Calculated properties

We ran r2SCAN meta-GGA on rhombohedral Hf4N3 (R3m) and found that its largest local moment is 0.10 Bohr magnetons, its μ_0M_s is 0.09 T and its absolute value of the spin polarization at EF is 69 %.
When orthorhombic Fe2GeO5 (Pnma) is calculated with GGA-PBEsol, the largest local moment is 3.56 Bohr magnetons, the μ_0M_s is 0.00 T and the energy advantage of parallel spin alignment over the best alternative arrangement is -215 meV per magnetic atom.
We ran r2SCAN meta-GGA on cubic V3W (Fm-3m) and found that its largest local moment is 0.96 Bohr magnetons, its μ_0M_s is 0.00 T, its absolute value of the spin polarization at EF is 0.00 % and its energy advantage of parallel spin alignment over the best alternative arrangement is -15 meV per magnetic atom.
When monoclinic CsLi3Ni10Te2O18 (C2/m) is calculated with r²SCAN+U (remark: the magnetic order is undecided), the largest local moment is 1.67 Bohr magnetons, the μ_0M_s is 0.12 T and the energy advantage of parallel spin alignment over the best alternative arrangement is -50 meV per magnetic atom.
Experiment gives FeNi3 (Pm-3m) an ordered moment of 2.75 μB (for Fe, neutron diffraction). Experiment gives FeNi3 (Cu3Au type, Pm-3m) a saturation magnetisation of 1.257 T (ordered, approximate). We ran r2SCAN meta-GGA on orthorhombic FeNi3 (Cmmm) and found that its largest local moment is 3.12 Bohr magnetons, its μ_0M_s is 1.38 T, its absolute value of the spin polarization at EF is 61 % and its energy advantage of parallel spin alignment over the best alternative arrangement is 48 meV per magnetic atom.
We ran r²SCAN+rVV10 on tetragonal BaLaSb (I4/mmm) (remark: the magnetic order is undecided) and found that its largest local moment is 0.37 Bohr magnetons, its μ_0M_s is 0.08 T, its absolute value of the spin polarization at EF is 38 % and its energy advantage of parallel spin alignment over the best alternative arrangement is 1 meV per magnetic atom.
We ran r2SCAN meta-GGA on orthorhombic Ti3In2Pb (Pmma) and found that its largest local moment is 1.10 Bohr magnetons, its μ_0M_s is 0.00 T, its absolute value of the spin polarization at EF is 0.00 % and its energy advantage of parallel spin alignment over the best alternative arrangement is -43 meV per magnetic atom.
When MgNi18Pt33Ag8 (P-3m1) is calculated with r2SCAN meta-GGA, the largest local moment is 1.15 Bohr magnetons, the μ_0M_s is 0.00 T, the absolute value of the spin polarization at EF is 0.00 % and the energy advantage of parallel spin alignment over the best alternative arrangement is -17.9 meV per magnetic atom.
When Mn3P (I-4) is calculated with r2SCAN meta-GGA (remark: the magnetic order is undecided), the largest local moment is 3.41 Bohr magnetons, the μ_0M_s is 0.00 T, the absolute value of the spin polarization at EF is 0.00 % and the energy advantage of parallel spin alignment over the best alternative arrangement is -56 meV per magnetic atom.
We ran r2SCAN meta-GGA on NiNbO4 (C2/m) (remark: the magnetic order is undecided) and found that its largest local moment is 0.95 Bohr magnetons, its μ_0M_s is 0.16 T, its absolute value of the spin polarization at EF is 100 % and its energy advantage of parallel spin alignment over the best alternative arrangement is 3 meV per magnetic atom.
We ran r2SCAN meta-GGA on monoclinic MgCr3N4 (P21/m) and found that its largest local moment is 2.31 Bohr magnetons, its μ_0M_s is 0.00 T, its absolute value of the spin polarization at EF is 0.00 % and its energy advantage of parallel spin alignment over the best alternative arrangement is -125 meV per magnetic atom.
When monoclinic YIrO4 (P21/c) is calculated with r²SCAN+rVV10, the largest local moment is 0.70 Bohr magnetons, the μ_0M_s is 0.00 T and the energy advantage of parallel spin alignment over the best alternative arrangement is -45 meV per magnetic atom.
When orthorhombic Cu4Ge3O8(AsO4) (Pmm2) is calculated with r2SCAN meta-GGA, the largest local moment is 0.55 Bohr magnetons, the μ_0M_s is 0.00 T and the energy advantage of parallel spin alignment over the best alternative arrangement is -10 meV per magnetic atom.
When monoclinic Ta5SeS2 (Pm) is calculated with r²SCAN+D4, the largest local moment is 0.17 Bohr magnetons, the μ_0M_s is 0.00 T and the absolute value of the spin polarization at EF is 0.00 %.
We ran HSE06 hybrid DFT on monoclinic Pb15RhS32 (C2) (remark: the magnetic order is undecided) and found that its largest local moment is 0.57 Bohr magnetons and its μ_0M_s is 0.01 T.
We ran r²SCAN+U on tetragonal CrNbMo2O10 (P4/n) and found that its largest local moment is 2.35 Bohr magnetons, its μ_0M_s is 0.00 T and its energy advantage of parallel spin alignment over the best alternative arrangement is -9 meV per magnetic atom.
When hexagonal W2Co3Ru3 (P-6m2) is calculated with r2SCAN meta-GGA, the largest local moment is 1.36 Bohr magnetons, the μ_0M_s is 0.00 T, the absolute value of the spin polarization at EF is 0.00 % and the energy advantage of parallel spin alignment over the best alternative arrangement is -77 meV per magnetic atom.
We ran r2SCAN meta-GGA on hexagonal ThRu3 (P63/mmc) (remark: the magnetic order is undecided) and found that its largest local moment is 0.18 Bohr magnetons, its μ_0M_s is 0.10 T, its absolute value of the spin polarization at EF is 10 % and its energy advantage of parallel spin alignment over the best alternative arrangement is 1 meV per magnetic atom.
When cubic CaLaN (F-43m) is calculated with r²SCAN+rVV10, the largest local moment is 0.18 Bohr magnetons, the μ_0M_s is 0.21 T and the absolute value of the spin polarization at EF is 19 %.
When monoclinic CsGd2AlTa2O10 (P21/c) is calculated with r²SCAN+rVV10, the largest local moment is 6.86 Bohr magnetons, the μ_0M_s is 0.00 T and the energy advantage of parallel spin alignment over the best alternative arrangement is -2 meV per magnetic atom.
We ran r²SCAN+U on monoclinic ScWO5 (C2/c) (remark: the magnetic order is undecided) and found that its largest local moment is 0.81 Bohr magnetons, its μ_0M_s is 0.10 T and its energy advantage of parallel spin alignment over the best alternative arrangement is 0.0 meV per magnetic atom.
When orthorhombic V3Ni13Zn2 (Cmmm) is calculated with r2SCAN meta-GGA (remark: the magnetic order is undecided), the largest local moment is 0.19 Bohr magnetons, the μ_0M_s is 0.00 T, the absolute value of the spin polarization at EF is 0.00 % and the energy advantage of parallel spin alignment over the best alternative arrangement is 0.0 meV per magnetic atom.
When tetragonal TiVN (I-4m2) is calculated with r2SCAN meta-GGA, the largest local moment is 0.79 Bohr magnetons, the μ_0M_s is 0.08 T, the absolute value of the spin polarization at EF is 12 % and the energy advantage of parallel spin alignment over the best alternative arrangement is -11 meV per magnetic atom.
We ran r²SCAN+U on Sr16Co7PdMo8O48 (P-1) and found that its largest local moment is 2.63 Bohr magnetons and its μ_0M_s is 0.27 T.